First-principles data

Li2Tl2NiF6 (R-3m) | HSE06 | largest absolute integrated magnetization in any Ni atomic sphere: 1.77 μ_B
MgTi4Se8 (C2/m) | HSE06 | largest absolute integrated magnetization in any Ti atomic sphere: 0.70 μ_B
Cs2NbAtBr5 (Fmm2) | HSE06 | largest absolute integrated magnetization in any Nb atomic sphere: 0.69 μ_B
Rb3WF6 (P4/mnc) | HSE06 | largest absolute integrated magnetization in any W atomic sphere: 1.50 μ_B
AuV2O6 (C2/c) | HSE06 | largest absolute integrated magnetization in any Au atomic sphere: 0.44 μ_B
Fr2Cu3SnF12 (R-3m) | HSE06 | largest absolute integrated magnetization in any Cu atomic sphere: 0.82 μ_B
CsAgCo2Cl8 (P1) | HSE06 | largest absolute integrated magnetization in any Co atomic sphere: 2.91 μ_B | largest absolute integrated magnetization in any Cl atomic sphere: 0.17 μ_B
NiP4O12 (C2/c) | HSE06 | largest absolute integrated magnetization in any Ni atomic sphere: 0.98 μ_B | largest absolute integrated magnetization in any O atomic sphere: 0.36 μ_B
SrLa2RhO6 (P21/c) | HSE06 | largest absolute integrated magnetization in any Rh atomic sphere: 0.60 μ_B
KFeInF6 (C2/c) | HSE06 | largest absolute integrated magnetization in any Fe atomic sphere: 3.51 μ_B
Ag2MnCl4 (I-42m) | HSE06 | largest absolute integrated magnetization in any Mn atomic sphere: 4.36 μ_B
AgRu3O12 (R3c) | HSE06 | largest absolute integrated magnetization in any Ru atomic sphere: 0.15 μ_B
LiBa5Nb4O15 (R-3m) | HSE06 | largest absolute integrated magnetization in any Nb atomic sphere: 0.21 μ_B
K2ScTe3O12 (R-3m) | HSE06 | largest absolute integrated magnetization in any O atomic sphere: 0.12 μ_B
layered LiCrO2 | HSE06 | largest absolute integrated magnetization in any Cr atomic sphere: 2.44 μ_B; vs measured: ordered moment 2.68 μB (for Cr, neutron diffraction)
Li3Tc2O6 (C2/m) | HSE06 | largest absolute integrated magnetization in any Tc atomic sphere: 1.00 μ_B
PaI5Br (Imm2) | HSE06 | largest absolute integrated magnetization in any Pa atomic sphere: 0.18 μ_B
PbRuF5 (C2/c) | HSE06 | largest absolute integrated magnetization in any Ru atomic sphere: 0.65 μ_B
Sb2P5O16 (Pc) | HSE06 | largest absolute integrated magnetization in any Sb atomic sphere: 0.17 μ_B | largest absolute integrated magnetization in any O atomic sphere: 0.12 μ_B
PbNi2F9 (C2) | HSE06 | largest absolute integrated magnetization in any Ni atomic sphere: 1.68 μ_B
Li2UPuBr8 (P2/m) | HSE06 | largest absolute integrated magnetization in any Pu atomic sphere: 4.79 μ_B | largest absolute integrated magnetization in any U atomic sphere: 2.76 μ_B
Al2CrCl8 (Pca21) | HSE06 | largest absolute integrated magnetization in any Cr atomic sphere: 3.48 μ_B
Fr3Hg2F9 (P-3m1) | HSE06 | largest absolute integrated magnetization in any Hg atomic sphere: 0.27 μ_B | largest absolute integrated magnetization in any F atomic sphere: 0.23 μ_B
Ca6MnO8 (Fm-3m) | HSE06 | largest absolute integrated magnetization in any Mn atomic sphere: 2.79 μ_B